First-principles data

AuCaSrP (F-43m, cubic) by r²SCAN → volume 24.6 Å³/atom
CdLa (Cmcm, orthorhombic) by HSE06 → volume 30.8 Å³/atom; vs expt.: CdLa (Pm-3m): volume = 29.66 Å³/atom (diffraction)
Ag2SnTe3 (Imm2) by PET-OMat-S (machine-learned potential) → volume 34.5 Å³/atom
Y3ZnAl2 (P4/mmm) by r2SCAN+rVV10+SOC → volume 22.9 Å³/atom
Sc2Sr3O6 (I4/mmm, tetragonal), -2.4% (001) biaxial strain by r2SCAN+rVV10 → volume 14.4 Å³/atom
ZrTi2AgN (P4/mmm) by PBEsol → volume 15.0 Å³/atom
ZnPt2In (Pmm2), -0.5% biaxial strain in the (010) plane by r²SCAN → volume 16.0 Å³/atom
ScHf4Cu (P4/mmm) by r²SCAN → volume 21.1 Å³/atom
Mn2As3P5 (P1) by GAM → volume 15.3 Å³/atom
COS (carbonyl sulphide) (R3m, rhombohedral) by r2SCAN+D3(BJ) → volume 20.8 Å³/atom
SnPbTe2 (R3m, rhombohedral) by CHGNet 0.3.0 (machine-learned potential) → volume 34.2 Å³/atom
MnCr2 (Cmcm, orthorhombic), -0.8% (010) biaxial strain by PBEsol → volume 10.8 Å³/atom
Al5Ir4Rh (P4/mmm, tetragonal) by PET-OMat-S (machine-learned potential) → volume 13.7 Å³/atom
Ni2PdHfGe2 (P4mm, tetragonal), +1% (001) biaxial strain by PBEsol → volume 14.5 Å³/atom
PdKNaH2 (I4mm, tetragonal) by PET-OMAD-S (machine-learned potential) → volume 17.9 Å³/atom
In3CuIrTi3 (P-6, hexagonal) by r²SCAN → volume 17.6 Å³/atom